## purple plague (AuAl₂) in Fm-3m, substitutional Li impurity at the Al site (LiAl), sublattice concentration 1/32
PBEsol results
remark: doubtful
mean density of states in a window of roughly ±0.4 eV centred on E_F: 0.348 states/eV per atom

## CaTiF6 in Fm-3m
PBEsol results
cell volume per atom: 17.4 Å^3/atom
experiment: CaTiF6 (R-3m): volume = 16.99 Å³/atom (diffraction)

## HfTi₂Ga₂ in P4/mbm
PET-OMAD-S (machine-learned potential) results
VRH shear modulus G: 64.95 GPa
E_Hill: 164.2 GPa
elastic constant C11: 214.0 GPa
elastic constant C12: 55.43 GPa
elastic constant C13: 94.74 GPa
elastic constant C33: 134.5 GPa

## Hg2Zn4S5Se in P3m1, neutral Hg vacancy (site 2 of 2), 36-atom cell
TASK results
remark: doubtful: the moment doesn't fit the electron count, so bands are partly filled on this k-mesh
total spin moment m_s of the cell: 0.818 μB
maximum local spin moment: 0.100 μB

## ordered Hg₀.₂₅Zn₀.₇₅Se in P3m1, (11-20)-oriented surface, 10.1 Å thick layer
N12 results
remark: doubtful: it includes the strain energy of another functional's geometry
γ_surf: 0.14 J m-2

## In2Te3 in R-3c
rMS-RPBEl results
calculated band-gap energy: 0.00 eV
experiment: In2Te3 (F-43m): band gap = 1.0 eV (298 K)

## ZrNb₂C₃ in Immm, (010)-oriented surface, 9.0 Å thick layer
r²SCAN results
avg. NN distance r_NN: 2.179 Å
slab thickness between the outermost nuclei: 6.840 Å
minimum interatomic distance: 2.059 Å

## YNiGa₂ in Cmcm, (001)-oriented surface, 9.9 Å thick layer
PBEsol results
γ_surf: 1.68 J m-2